RPBE gives filled skutterudite Fe4PrP12 an elastic constant C33 of 306 GPa, an elastic constant C44 of 110 GPa and an elastic constant C66 of 110 GPa. HSE06+D3 predicts that Rh has an elastic constant C33 of 527 GPa, an elastic constant C44 of 237 GPa and an elastic constant C66 of 237 GPa. As measured, it has a C44 of 184 GPa (single crystal). optB88-vdW gives zinc blende HgTe an elastic constant C33 of 44.3 GPa, an elastic constant C44 of 17.1 GPa and an elastic constant C66 of 17.1 GPa. In experiments on HgTe (F-43m), the C44 is 20.4 GPa (single crystal, 290 K). OFR2 predicts that auricupride (AuCu3) has an elastic constant C33 of 205 GPa, an elastic constant C44 of 76.0 GPa and an elastic constant C66 of 76.0 GPa. In experiments on it, the C44 is 66.3 GPa (fcc, single crystal, ordered). optB86b-vdW gives C15 HfV2 in Fd-3m an elastic constant C33 of 159 GPa, an elastic constant C44 of 2.0 GPa and an elastic constant C66 of 2.0 GPa. In experiments on it, the C44 is 17 GPa (200 K, sound velocity). revPBE gives L12 Rh3Zr an elastic constant C33 of 304 GPa, an elastic constant C44 of 137 GPa and an elastic constant C66 of 137 GPa. SCAN gives wolframite-type WMgO4 in P2/c, monoclinic an elastic constant C33 of 312 GPa, an elastic constant C44 of 74.1 GPa and an elastic constant C66 of 42.5 GPa. optB86b-vdW gives huntite-type GdFe3B4O12 an elastic constant C33 of 194 GPa, an elastic constant C44 of 41.0 GPa and an elastic constant C66 of 58.6 GPa. r2SCANh predicts that MgO has an elastic constant C33 of 320 GPa, an elastic constant C44 of 160 GPa and an elastic constant C66 of 160 GPa. As measured, it has a C44 of 156.2 GPa (single crystal, ultrasonic). optB86b-vdW predicts that skutterudite CoP3 has an elastic constant C33 of 326 GPa, an elastic constant C44 of 114 GPa and an elastic constant C66 of 114 GPa. AM05 predicts that rock salt EuTe in Fm-3m, cubic has an elastic constant C33 of 103 GPa, an elastic constant C44 of 15.9 GPa and an elastic constant C66 of 15.9 GPa. Experiment gives EuTe (Fm-3m) a C44 of 16.3 GPa (77.6 K).